DFT results

[r2SCAN] Pd5PbSe2 [I4/mmm], (001) surface plane: work function φ = 4.94 eV
[the study of doping limits (r2SCAN+rVV10, against HSE06's band edges)] CuHg2GaSe4 [I-4]: CBM energy minus n-type Fermi-level pinning energy = -0.25 eV, lowest Fermi level attainable by p-type doping, referenced to the VBM = 0.11 eV, max(n-type doping limit below CBM, p-type doping limit above VBM) = 0.11 eV
[r2SCAN with independent particles and G0W0's gap, where absorption reaches 1 per μm] monoclinic wolframite ScNbO4, gap: G0W0, wavelength: 589, thickness: 500 (remark: by direct transitions alone, 0.10 eV above the indirect gap): photon energy at α = 1 × 10⁴ cm⁻¹ = 5.67 eV
[r2SCAN] A-site-ordered perovskite LaCu3Fe4O12: average volume per atom = 9.9 A^3/atom; vs experimental value: volume = 10.25 Å³/atom (300 K, diffraction)
[r2SCAN] Ta3Sn [Pm-3n], (111) surface: work function φ = 4.10 eV
[the study of a defect (r2SCAN+rVV10, against HSE06's band edges, with one trapped carrier's self-interaction removed)] Sr5Sb2O2 [Ima2], N on O's site: defect formation energy at mid-gap under the most favorable growth conditions = 0.37 eV
[r2SCAN] Nd3Ir [Pnma], (021) surface plane: work function φ = 2.96 eV
[r2SCAN+rVV10] NaMgAs [P4/nmm]: average volume per atom = 22.5 A^3/atom; vs experimental value: volume = 23.18 Å³/atom (diffraction)